DFT results

Q: What does GGA-PBE give for Ga₃HfNi₁₂ (P4/mmm) ((001)-plane biaxial strain: +2%, cell clamped out of plane)?
A: The net magnetization is 0.00 μB/atom.

Q: What does GGA-PBEsol give for trogtalite (CoSe₂)?
A: The net magnetization is 0.01 μB/atom.

Task: estimate the GGA-PBE result for Ga₄SSe₂Te (Cm).
Answer: average volume per atom 25.4 Å³/atom

Q: What does GGA-PBE give for Li₂NbO₆Ta (R3̄) (biaxial ε∥ = +3.6%, (0001) plane)?
A: The average volume per atom is 11.4 Å³/atom.

Task: estimate the GGA-PBE result for GaLiS₄V (Imma).
Answer: calculated electronic band gap 0.00 eV

When SSeW (P3m1) is measured, the optical gap is 1.84 eV (film, 1 layer, photoluminescence band centre).
Q: What does GW (G0W0 from PBE) give for SSeW (P6̄m2) (biaxial ε∥ = -1%, (0001) plane) (remark: doubtful)?
A: The calculated electronic band gap is 1.30 eV.

Task: estimate the PBE0@PBE result for KO₃Pd₂ (R3̄m).
Answer: calculated electronic band gap 2.44 eV

Task: estimate the optB88-vdW result for LaMg₂Ni₉ (R3̄m) (biaxial ε∥ = +0.5%, (0001) plane) (remark: doubtful).
Answer: spin polarization near the Fermi level -17.28 %

Q: What does PBE+D3(BJ) give for ReS₃TeV (P3m1) (in the unit cell of MoReS₃Te)?
A: The average distance from each atom to its closest neighbor is 2.420 angstrom and the mean bond length between the V site and its 6 nearest neighbours is 2.506 angstrom.

When Ce3Sn (Pm-3m) is measured, the volume is 29.90 Å³/atom (diffraction).
Task: estimate the GGA-PBEsol result for Ce₃Sn (Pm3̄m).
Answer: average volume per atom 25.7 Å³/atom

Q: What does PET-OMAD-S (machine-learned potential) give for HfN₄TiZr₂ (Imma) (Imma site ordering, fraction of unlike pairs = 46%)?
A: The energy per atom referenced to the Cmmm atomic arrangement is -17.13 meV atom⁻¹.

Task: estimate the GGA-PBEsol result for NaNiO₂ (Cmcm) (ferromagnetic) (remark: doubtful).
Answer: cell length b 5.314 angstrom